L21 GdPd2In: theory against experiment

Volume
- experiment: 19.27 Å³/atom (diffraction)
- calculated, BEEF-vdW: 20.59 Å³/atom
- calculated, r2SCAN meta-GGA: 19.6 Å³/atom
- calculated, PET-OMat-S (machine-learned potential): 20.11 Å³/atom
- calculated, optB88-vdW+U: 19.98 Å³/atom
- calculated, DFT (PBEsol): 19.05 Å³/atom
- calculated, DFT (PBE): 20.1 Å³/atom
- calculated, HSE06 hybrid DFT: 19.8 Å³/atom

Lattice constant a
- experiment: 6.756 Å (diffraction)
- calculated, DFT (PBEsol): 6.73 Å